{"formula": "trigonal Ga₄P₂AsSb", "sg": "P3m1", "case": "uniaxial strain ε = +2% along [11̄00]", "xc": "GFN1-xTB (tight binding)", "cell volume per atom [Å³/atom]": 24.6}
{"formula": "tetragonal NiTi₃", "sg": "P4/mmm", "xc": "r2SCAN meta-GGA", "cell volume per atom [Å³/atom]": 15.1}
{"formula": "SnHf3O8", "sg": "Immm", "xc": "PET-OMat-S (machine-learned potential)", "cell volume per atom [Å³/atom]": 12.7}
{"formula": "infinite-layer CuSrO₂", "sg": "P4/mmm", "xc": "GGA-PBEsol", "cell volume per atom [Å³/atom]": 12.9}
{"formula": "ZrHfMo", "sg": "P3m1", "xc": "PET-OMAD-S (machine-learned potential)", "cell volume per atom [Å³/atom]": 19.0}
{"formula": "TiVMo2N2", "sg": "Imm2", "xc": "vdW-DF", "cell volume per atom [Å³/atom]": 12.0}
{"formula": "Na3AlAs2", "sg": "Ibam", "xc": "GGA-PBEsol", "cell volume per atom [Å³/atom]": 23.9}
{"formula": "monoclinic Rh₂AlAu₃S₆", "sg": "C2/m", "xc": "PET-OMAD-S (machine-learned potential)", "cell volume per atom [Å³/atom]": 18.5}
{"formula": "Ca2CrMoO8", "sg": "I-4m2", "xc": "vdW-DF2", "cell volume per atom [Å³/atom]": 15.2}
{"formula": "Sc5SbAs4", "sg": "Immm", "xc": "vdW-DF3-opt1", "cell volume per atom [Å³/atom]": 20.9}
{"formula": "orthorhombic NiCuO₂", "sg": "Pmmm", "xc": "HSE06 hybrid DFT", "remark": "doubtful: it relaxed to a cell whose proportions differ from the given one's by over 8%", "cell volume per atom [Å³/atom]": 9.4}
{"formula": "monoclinic ScYLi₂Se₂S₂", "sg": "P2/m", "xc": "r²SCAN+D3(BJ)-ATM", "cell volume per atom [Å³/atom]": 20.2}
{"formula": "orthorhombic Ga₃In₂P₂As₃", "sg": "Imm2", "xc": "HSE06 hybrid DFT", "cell volume per atom [Å³/atom]": 24.0}
{"formula": "rhombohedral Bi", "sg": "R-3m", "case": "-1.6% biaxial strain in the (11-20) plane", "xc": "DFT-LDA", "cell volume per atom [Å³/atom]": 33.1, "experiment": "unstrained Bi (R-3m): volume 34.99 Å³/atom (4 K, diffraction)"}
{"formula": "rhombohedral OsFrF₆", "sg": "R3̄m", "xc": "r2SCAN meta-GGA", "cell volume per atom [Å³/atom]": 19.6}
{"formula": "tetragonal K₃OCl", "sg": "P4/mbm", "xc": "HSE06 hybrid DFT", "cell volume per atom [Å³/atom]": 27.3}
{"formula": "orthorhombic ordered GaP₀.₈As₀.₂", "sg": "Imm2", "xc": "GGA-PBEsol", "cell volume per atom [Å³/atom]": 20.6}
{"formula": "orthorhombic PdNb₄", "sg": "Fmmm", "xc": "HSE06 hybrid DFT", "cell volume per atom [Å³/atom]": 17.1}
{"formula": "trigonal NaKSbH", "sg": "P3m1", "xc": "HSE06 hybrid DFT", "cell volume per atom [Å³/atom]": 29.4}
{"formula": "B3P2Sb", "sg": "Imm2", "case": "at 2 GPa", "xc": "PET-OMat-S (machine-learned potential)", "cell volume per atom [Å³/atom]": 13.4}
{"formula": "AgAl", "sg": "Pmmn", "xc": "DFT-LDA", "cell volume per atom [Å³/atom]": 15.7, "experiment": "AgAl (R-3m): volume 17.18 Å³/atom (diffraction)"}
{"formula": "hexagonal WSnS₂Se₂", "sg": "P6̄m2", "xc": "rVV10", "cell volume per atom [Å³/atom]": 22.2}
{"formula": "orthorhombic WRuCo₄Si₄", "sg": "Cmmm", "xc": "r²SCAN+rVV10", "cell volume per atom [Å³/atom]": 12.1}
{"formula": "GaAlNP", "sg": "Pmn21", "xc": "r2SCAN meta-GGA", "cell volume per atom [Å³/atom]": 15.2}